{"compound": "GeRuZn2", "space_group": "P63/mmc, #194", "method": "HSE", "near-Fermi-level density of states (DOS, window half-width ≈ 0.2 eV) [states/eV per atom]": 0.338}
{"compound": "CHf2NNb2", "space_group": "Cmmm, #65", "system": "lattice parameters set to Hf2Zr2CN values", "method": "r2SCAN+SOC", "near-Fermi-level density of states (DOS, window half-width ≈ 0.2 eV) [states/eV per atom]": 0.519}
{"compound": "CoGe2PdSi2", "space_group": "R-3m, #166", "method": "HSE", "near-Fermi-level density of states (DOS, window half-width ≈ 0.2 eV) [states/eV per atom]": 0.184}
{"compound": "MoTa2Zr", "space_group": "P4/mmm, #123", "method": "DFT-LDA", "near-Fermi-level density of states (DOS, window half-width ≈ 0.2 eV) [states/eV per atom]": 1.163, "average v_F [10⁵ m/s]": 4.246}
{"compound": "GaGeLa", "space_group": "P6/mmm, #191", "method": "WC", "near-Fermi-level density of states (DOS, window half-width ≈ 0.2 eV) [states/eV per atom]": 0.304}
{"compound": "Al6Ti", "space_group": "C2/m, #12", "method": "r2SCAN+SOC", "near-Fermi-level density of states (DOS, window half-width ≈ 0.2 eV) [states/eV per atom]": 0.616}
{"compound": "L12 TiPt3", "space_group": "Pm-3m", "method": "rSCAN", "remark": "doubtful", "near-Fermi-level density of states (DOS, window half-width ≈ 0.2 eV) [states/eV per atom]": 0.368}
{"compound": "GeMn2", "space_group": "P63/mmc, #194", "system": "shear strain of +4.5% between the [0001] and [11-20] directions", "method": "OFR2", "near-Fermi-level density of states (DOS, window half-width ≈ 0.2 eV) [states/eV per atom]": 0.731, "spin polarization ratio near the Fermi energy [%]": -13.09, "maximum spin magnetic moment on a single atom [μ_B]": 2.635, "strain energy [meV/atom]": 3.192, "shearing stress (τ) [GPa]": 1.726}
{"compound": "N3ScZr2", "space_group": "P-3m1, #164", "system": "lattice parameters set to YZr2N3 values", "method": "GGA-PBEsol", "near-Fermi-level density of states (DOS, window half-width ≈ 0.2 eV) [states/eV per atom]": 0.287}
{"compound": "Mo3TaTi2", "space_group": "Cmmm, #65", "system": "-1% [100] uniaxial strain", "method": "r²SCAN", "near-Fermi-level density of states (DOS, window half-width ≈ 0.2 eV) [states/eV per atom]": 1.466, "strain energy [meV/atom]": 0.408, "tension-positive uniaxial stress [GPa]": -0.724}
{"compound": "In3NAs2", "space_group": "P3m1", "system": "+1.5% uniaxial strain along [0001]", "method": "WC", "near-Fermi-level density of states (DOS, window half-width ≈ 0.2 eV) [states/eV per atom]": 0.144}
{"compound": "TaRuCo", "space_group": "P63/mmc", "system": "+1.5% uniaxial strain along [0001]", "method": "r²SCAN", "near-Fermi-level density of states (DOS, window half-width ≈ 0.2 eV) [states/eV per atom]": 0.599, "strain energy [meV/atom]": 3.664, "tension-positive uniaxial stress [GPa]": 5.673}
{"compound": "Heusler AlCo2Nb", "system": "+1.6% biaxial strain in (001), no Poisson relaxation", "method": "r²SCAN", "near-Fermi-level density of states (DOS, window half-width ≈ 0.2 eV) [states/eV per atom]": 0.215, "average v_F [10⁵ m/s]": 4.502, "spin polarization ratio near the Fermi energy [%]": 99.91, "maximum spin magnetic moment on a single atom [μ_B]": 1.213, "strain energy [meV/atom]": 9.129, "mean in-plane stress σ_∥ (positive = tensile) [GPa]": 6.752, "measured": "unstrained AlCo2Nb (Fm-3m): ordered moment = 0.67 μB (for Co)"}
{"compound": "Ca3InN", "space_group": "Pm-3m, #221", "method": "AM05", "near-Fermi-level density of states (DOS, window half-width ≈ 0.2 eV) [states/eV per atom]": 0.680}
{"compound": "AuIn4Pd", "space_group": "P4/mmm, #123", "method": "HSEsol", "near-Fermi-level density of states (DOS, window half-width ≈ 0.2 eV) [states/eV per atom]": 0.283, "Hill shear modulus [GPa]": 35.60, "Hill Young's modulus E_H [GPa]": 94.44, "C11 [GPa]": 139.2, "C12 [GPa]": 64.37, "C13 [GPa]": 69.92}
{"compound": "IrMgRuSn", "space_group": "F-43m, #216", "method": "HSE", "near-Fermi-level density of states (DOS, window half-width ≈ 0.2 eV) [states/eV per atom]": 0.223, "average v_F [10⁵ m/s]": 10.87, "Hill shear modulus [GPa]": 112.0, "Hill Young's modulus E_H [GPa]": 281.7, "C11 [GPa]": 325.6, "C12 [GPa]": 127.4}